Calculated properties

| crystal | space group | theory | remark | result | experimental value |
|---|---|---|---|---|---|
| SrLaCrTcO6 | P21 | HSE | - | calculated least direct gap 2.88 eV; density 6.55 g/cm³ | - |
| iron(III) fluoride (FeF3) | P2221 | r2SCAN+U | - | calculated least direct gap 3.79 eV | - |
| zinc oxide (ZnO) | I4/mcm | HSE | - | calculated band gap 2.49 eV | ZnO (wurtzite, P63mc): band gap 3.2 eV |
| Ti7TaFe8 | Pm-3m | r²SCAN | the magnetic order is undecided | net magnetic moment 0.07 μB per atom | - |
| BeF2 | P42/mnm | r2SCAN0 | - | volume 15.4 Å³ per atom | BeF2 (P6222): volume 12.43 Å³/atom (diffraction) |
| AuTaWTe5 | P21/m | r2SCAN+rVV10 | - | density 8.81 g/cm³; energy above competing phases 55 meV/atom; cohesive energy 4.30 eV/atom; states at Fermi level 0.30 per eV per atom | - |
| GeSb2Se7 | P-1 | r2SCAN+rVV10 | - | density 5.34 g/cm³; energy above competing phases 64 meV/atom; cohesive energy 3.03 eV/atom | - |
| B20 NiSi | P213 | r²SCAN | - | formation energy -0.37 eV per atom | NiSi (Pnma): formation enthalpy -85.772 kJ/mol |
| La3GaP4 | P3m1 | r2SCAN+rVV10 | - | formation energy -1.42 eV per atom | - |
| Mn2Fe3Co7Ga2 | R-3m | r²SCAN | - | density 8.59 g/cm³; energy above competing phases 7 meV/atom; cohesive energy 4.46 eV/atom; states at Fermi level 0.44 per eV per atom | - |
| BaAl2O3(TeO3) | P1 | r²SCAN | - | volume 16.6 Å³ per atom | - |
| NiGe2O5 | Cm | r2SCAN+U | - | volume 10.5 Å³ per atom | - |